Simulation summary

* L12 Ni<sub>3</sub>Pd: DFT-LDA magnetic moment 0.6 Bohr magnetons per atom [experiment: Ni0.75Pd0.25 (alloy, Fm-3m): saturation moment per atom = 0.59 μB]
* Li<sub>3</sub>Co<sub>4</sub>O<sub>4</sub>F<sub>3</sub> in I4/mmm, -1% biaxial strain in the (001) plane: GGA-PBE magnetic moment 0.8 Bohr magnetons per atom
* MnZnO<sub>3</sub> in R32, -3% biaxial strain in the (0001) plane: PET-OMat-S (machine-learned potential) strain energy per atom 18.86 meV atom⁻¹, ⟨σ<sub>∥</sub>⟩ (tension positive) -10.15 GPa
* α-CaF<sub>2</sub>, +2% biaxial strain in the (001) plane: GGA-PBE (remark: without LO-TO splitting) top zone-centre optical mode 312 cm⁻¹ [experiment: unstrained CaF2 (fluorite, Fm-3m): highest zone-centre phonon = 320 cm⁻¹ (Raman spectroscopy)]
* Co<sub>3</sub>Fe in Pm-3m: GGA-PBE (remark: not the ground state) mean density of states in a window of roughly ±0.2 eV centred on E<sub>F</sub> 1.027 states/eV per atom, mean Fermi speed 3.386 10⁵ m/s, spin polarization ratio near the Fermi energy -65.19 %, highest spin moment of any atom 2.623 Bohr magnetons
* Al4Se3S in P3m1, -1.5% biaxial strain in the (0001) plane: PBE0@PBE computed minimum direct energy gap 3.805 eV
* CdS in P63/mmc: HSE computed minimum direct energy gap 1.625 eV [experiment: CdS (wurtzite, P63mc): band gap = 2.42 eV (at Γ)]
* LaNbO<sub>4</sub> in P-4m2: GGA-PBEsol crystallographic density D<sub>x</sub> 6.624 g/cm³, mean nearest-neighbor separation 2.152 Å, a 3.607 Å, cell parameter along the c axis 5.698 Å, average La-site bond length (4 nearest neighbors) 2.280 Å [experiment: LaNbO4 (monoclinic, C2/c): density = 5.906 g/cm³ (powder, X-ray density, XRD unit cell)]
* Ca2MnP2 in Cm: GGA-PBE magnetic moment 0.2 Bohr magnetons per atom
* CuGaO2 in Cmc21, at 2.5 GPa: GGA-PBEsol volume 11 Å³ per atom [experiment: CuGaO2 (R-3m) at ambient pressure: volume = 11.32 Å³/atom (diffraction)]
* SnSi3CGe3 in Cm, -1.5% biaxial strain in the (001) plane: GGA-PBE longest Ge bond length in the first coordination shell 2.655 Å, (001) out-of-plane strain 1.197 %
* corundum V<sub>2</sub>O<sub>3</sub>: r²SCAN+rVV10 (remark: doubtful) mean density of states in a window of roughly ±0.2 eV centred on E<sub>F</sub> 0.608 states/eV per atom, spin polarization ratio near the Fermi energy 85.11 %
* HfZrSnS6 in P3m1, -1% biaxial strain in the (0001) plane: DFT-LDA electron effective mass m* 0.46 mₑ
* Co<sub>2</sub>MnTi in Fm-3m, on the lattice of Co2MnGa: GGA-PBE magnetic moment 1.2 Bohr magnetons per atom
* CsBa2AsCl2 in P-6m2, +1.5% uniaxial strain along [11-20]: HSE06@PBE computed bandgap 1.6 eV
* B<sub>6</sub>N<sub>5</sub>P in R32: TPSS (remark: doubtful: it includes the strain energy of another functional's geometry) E<sub>form</sub> -0.8 eV per atom